r2SCAN+SOC gives Bi substituting for Mo (site 1 of 2) in ZrTaMo2S8 in Pmm2 (1 in 4) a density of states N(E) averaged over approximately EF ± 0.4 eV of 0.416 states/eV per atom.
DFT-LDA gives H_O (site 2 of 4) in sodium orthogermanate in #2 (1 in 16) (remark: doubtful: it includes the strain energy of another functional's geometry) a substitution energy of 5.4 eV.
OFR2 predicts that W_Rh in L12 Rh3Ta in #221 (1 in 24) (remark: doubtful: it includes the strain energy of another functional's geometry) has a substitution energy of 1.3 eV.
r2SCAN meta-GGA gives Sn2Ca4N in #141 a density of states N(E) averaged over approximately EF ± 0.4 eV of 0.459 states/eV per atom.
GGA-PBEsol predicts that Ti2Au3 in P4/nmm has a theoretical bandgap energy of 0.0 eV.
PET-MAD-S 1.6 (machine-learned potential) gives the (110) surface of Fr2ScInCl6 in Fm-3m (11.6 Å film) an E_surf of 0.2 J m⁻².
GGA-PBEsol gives ScIrBi in F-43m a ΔEf of -0.6 eV per atom.
GGA-PBEsol predicts that neutral S_W in a sheet of MoWS3Se (36-atom cell) (remark: doubtful) has a valence band maximum below the vacuum level of 5.4 eV.
vdW-DF3-opt2 gives neutral V_Mg (site 2 of 2) in YMg2Si2 in #123 (30-atom cell) a density of states N(E) averaged over approximately EF ± 0.4 eV of 0.332 states/eV per atom.
r2SCAN meta-GGA predicts that the (010) surface of BaMgF4 in Cmc21 (7.3 Å film) has an electron affinity (EA) of 1.1 eV.
GGA-PBEsol predicts that Zn2AuZr in #63 has an atomic volume of 17 Å³ per atom.
r2SCAN+rVV10 gives a two-dimensional crystal of Sn7CdO8 in #25 (1 layer) (remark: doubtful) an electron affinity (EA) of 3.9 eV.
HISS+SOC predicts that the Al3ZnRu2(101) surface in #123 (11.7 Å film) has a work function Φ of 3.8 eV.
r2SCAN meta-GGA predicts that Cu12PtNi in #2 has a density of states N(E) averaged over approximately EF ± 0.4 eV of 0.402 states/eV per atom and a NiCu6–PtCu6 mixing energy (C2/m endmembers as reference) of -5.742 meV per atom.
DD-r2SCANH gives Sr3BSbO3 in P63/mmc a theoretical largest energy gap near the Fermi level of 3.590 eV and a theoretical energy of the lowest unoccupied state relative to the highest occupied state of 3.590 eV.
r2SCAN meta-GGA gives the Zn5SrBa4(110) surface in #123 (11.2 Å film) a density of states N(E) averaged over approximately EF ± 0.2 eV of 0.932 states/eV per atom.
r2SCAN+D3(BJ) predicts that HfTeSCl2 in #8 has a nearest-neighbor distance averaged over S atoms of 2.414 Å and a nearest-neighbor distance averaged over Te atoms of 2.414 Å.
DFT-LDA gives a (001) slab of RhTi (about 8 Å thick, with Ni for the outermost Rh) a density of states N(E) averaged over approximately EF ± 0.2 eV of 1.025 states/eV per atom.
r2SCAN meta-GGA predicts that Tl2SrBaI6 in #146 has a theoretical largest energy gap near the Fermi level of 3.940 eV and a theoretical energy of the lowest unoccupied state relative to the highest occupied state of 3.940 eV.
In experiments on SrCaSn (Pnma), the volume is 35.12 Å³/atom (diffraction). PET-MAD-S 1.6 (machine-learned potential) gives SrCaSn in P-62m an atomic volume of 35 Å³ per atom.
GGA-PBEsol predicts that the ReCs2FBr5(100) surface in #107 (3.7 Å film) (remark: not the ground state) has a maximum local spin moment of 1.504 μ_B.
r2SCAN meta-GGA gives neutral V_Ag in Al2AgTi in #119 (36-atom cell, from the pure elements) a formation energy E_f of 1.5 eV.
r2SCAN meta-GGA predicts that InCaGe in #194 has a density of states N(E) averaged over approximately EF ± 0.4 eV of 0.188 states/eV per atom.
r2SCAN+rVV10 predicts that LaPSe in #62 has an atomic volume of 24 Å³ per atom.
r2SCAN meta-GGA gives the Al2ScYN4(11-20) surface in #160 (4.7 Å film) an electron affinity (EA) of 2.3 eV.
BEEF-vdW gives neutral V_Si in PdZrSi in #62 (24-atom cell, from the pure elements) a formation energy E_f of 3.2 eV.
HSE06 hybrid DFT predicts that neutral Hf_Nb in Nb2Ta4HfC7 in #2 (28-atom cell, from the pure elements) (remark: doubtful: it includes the strain energy of another functional's geometry) has a formation energy E_f of -0.9 eV.
GGA-PBEsol gives the Au4Si(110) surface in #20 (14.0 Å film) an E_surf of 1.0 J m⁻².
HSE06 hybrid DFT predicts that the Cs2AsF5(100) surface in #107 (6.6 Å film) has a theoretical bandgap energy of 6.0 eV.
HSE06 hybrid DFT gives a neutral Te-on-Cd antisite (site 4 of 6) in Cd2STe in P3m1 (36-atom cell) a mean radial displacement of the defect's first coordination shell (positive outward) of 0.143 Å and a largest displacement of a host atom of 0.553 Å.
r2SCAN meta-GGA gives TaZrSi in #129 (remark: doubtful) a density of states N(E) averaged over approximately EF ± 0.2 eV of 0.361 states/eV per atom.
r2SCAN meta-GGA gives the (100) surface of BaMg2Si2 in I4/mmm (11.5 Å film) a work function Φ of 3.2 eV.